chalcopyrite MgSiN2 (I-42d) (at 20 GPa) was studied in PET-MAD-S 1.6+D3(BJ) (machine-learned potential) (remark: without LO-TO splitting), where its highest-frequency Γ mode without LO–TO splitting equals 982 cm⁻¹. In experiments on MgSiN2 (wurtzite-derived orthorhombic, Pna21) at ambient pressure, the highest zone-centre phonon is 1026 cm⁻¹ (powder, Raman).
Within rigid-ion Morse (force field), ordered Sn0.5Si0.5O2 (Cmmm) (+3% (010) biaxial strain) is found to have a cell volume per atom of 10.6 Å3/atom.
TaTiGe2Si2 (Amm2) was studied in DFT-PBEsol, where its aggregate compressional wave velocity V_P equals 6.038 km/s, its aggregate shear-wave velocity V_S equals 3.562 km/s and its Debye characteristic temperature from elastic data equals 476.6 K.
Within PBE0, cubic AlN (F-43m) (uniaxial strain ε = -0.75% along [111]) is found to have a computed lowest direct band-gap energy E_dir of 6.527 eV. In the lab, AlN (F-43m) shows a smallest direct gap of 5.93 eV (film, spectroscopic ellipsometry).